Simulation summary

Crystal & Space group & Case & Method & Average volume per atom [Å³/atom] & measured \\
\hline
YGaI4 & C2/m, monoclinic & - & rVV10 & 40.2 & - \\
Y2H2SeS3 & Pm, monoclinic & uniaxially strained by +1.5% along [010] & r2SCAN+D3(BJ) & 22.1 & - \\
wurtzite-derived Mg2PN3 & - & +1% (100) biaxial strain & GGA-PBEsol & 10.9 & unstrained Mg2PN3 (Cmc21): volume = 10.87 Å³/atom (diffraction) \\
B20 RuSi & - & uniaxially strained by -3% along [001] & r²SCAN & 12.9 & - \\
Sn2Si3Ge3 & Cm, monoclinic & - & r²SCAN & 24.5 & - \\
Ba2CaZnC4O12 & Pm, monoclinic & - & SevenNet-l3i5+D3(BJ) (machine-learned potential) & 12.9 & - \\
Zr3In2Si & P4/mmm, tetragonal & - & GGA-PBEsol & 19.9 & - \\
Mg2Y2ZnAu3 & I4mm, tetragonal & - & HSE & 20.6 & - \\
BeAl2Te3Se & P1 & - & GGA-PBEsol & 26.6 & - \\
Pb2Ge2STe3 & R3m, rhombohedral & +2.4% (0001) biaxial strain & GGA-PBEsol & 28.4 & - \\
TiSnS4 & P-3m1 & - & rev-vdW-DF2 & 21.1 & - \\
BiSb3Se6 & Cm, monoclinic & - & r2SCAN+D3(BJ) & 28.2 & - \\
1T-SiTe2 & - & uniaxially strained by -2% along [11-20] & optB88-vdW & 29.2 & - \\
Sc2IrCu & Fm-3m, cubic & - & HSE & 16.8 & - \\
Sr2CuAg3Te4 & C222 & - & r²SCAN & 27.1 & - \\
Be3CdZn2S6 & P3m1 & - & r²SCAN & 17.8 & - \\